{"compound": "Si3C", "space_group": "No. 12", "system": "B atom occupying a C lattice site, doped with 25% boron", "method": "rSCAN", "DOS near E_F (about ±0.4 eV) [states/eV per atom]": 0.101}
{"compound": "zinc blende CdTe", "space_group": "No. 216", "method": "DFT-PBE", "calculated largest gap near E_F [eV]": 0.742, "calculated ε(lowest unoccupied) − ε(highest occupied) [eV]": 0.742, "expt.": "band gap = 1.45 eV (bulk)"}
{"compound": "Fe-Ni compound Fe4Ni", "space_group": "No. 69", "system": "(0 1 0) surface plane, 4.0 Å thin film", "method": "DFT-PBEsol", "DOS near E_F (about ±0.2 eV) [states/eV per atom]": 1.162, "spin polarization near E_F [%]": -64.95, "maximum atom-resolved spin moment [Bohr magnetons]": 2.814}
{"compound": "NiCoGeSi", "space_group": "No. 25", "method": "DFT-PBE", "DOS near E_F (about ±0.2 eV) [states/eV per atom]": 0.538, "⟨v_F⟩ [10⁵ m/s]": 3.146, "modulus of rigidity (Hill average) [GPa]": 49.30, "VRH Young's modulus [GPa]": 134.4, "ν_VRH": 0.364, "polycrystalline P-wave velocity [km s⁻¹]": 5.576}
{"compound": "ordered Zr0.5Ti0.5O2", "space_group": "No. 119", "system": "ε_biaxial = -1%, strain plane (001)", "method": "DFT-PBE", "calculated largest gap near E_F [eV]": 2.351, "calculated ε(lowest unoccupied) − ε(highest occupied) [eV]": 2.351, "expt.": "unstrained Zr0.5Ti0.5O2 (alloy, Pbcn): band gap = 3.65 eV (diffuse reflectance at room temperature)"}
{"compound": "thallium oxide (Tl2O)", "space_group": "No. 166", "system": "ultrathin sheet, 4-layer stack", "method": "r2SCAN+rVV10", "IP [eV]": 4.88}
{"compound": "Cs2CdSe2O6", "space_group": "R-3m", "system": "Al substituting for Cd, 1 in 4", "method": "DFT-PBEsol", "length of lattice vector a [Å]": 5.784, "unit cell dimension c [Å]": 20.70, "average distance from the impurity site to the 6 nearest atoms [Å]": 1.973, "volume change per atom [%]": -1.416}
{"compound": "tungsten hafnium selenide (WHf3Se8)", "space_group": "No. 25", "system": "P atom occupying a Se lattice site (site 2 of 4), 1 out of 16", "method": "optB88-vdW", "DOS near E_F (about ±0.4 eV) [states/eV per atom]": 0.410}
{"compound": "scandium aluminum indium oxide (ScAl2InO6)", "space_group": "No. 146", "method": "DFT-PBEsol", "incompressibility [GPa]": 186}
{"compound": "tantalum niobium oxide (TaNbO5)", "space_group": "No. 10", "method": "DFT-PBE", "formation energy per atom [eV atom⁻¹]": -2.73}
{"compound": "ordered LaAl0.75Ga0.25O3", "space_group": "No. 148", "method": "DFT-PBEsol", "remark": "doubtful", "harmonic average of the effective mass of holes over crystal directions [m0]": 1.646}
{"compound": "Co-Pd compound Co3Pd", "space_group": "No. 44", "method": "MEAM (force field)", "remark": "without LO-TO splitting", "top zone-centre optical mode [cm-1]": 327}